CeGa6 (P4/nbm): theory against experiment

Volume. Calculations give 19.96 Å³/atom with PBE and 19.92 Å³/atom with r2SCAN. Measurements give 20.07 Å³/atom (diffraction).

Density. Calculations give 6.64 g/cm³ with PBE and 6.65 g/cm³ with r2SCAN. Measurements give 6.59 g/cm³ (PuGa6 type, X-ray density, X-ray diffraction).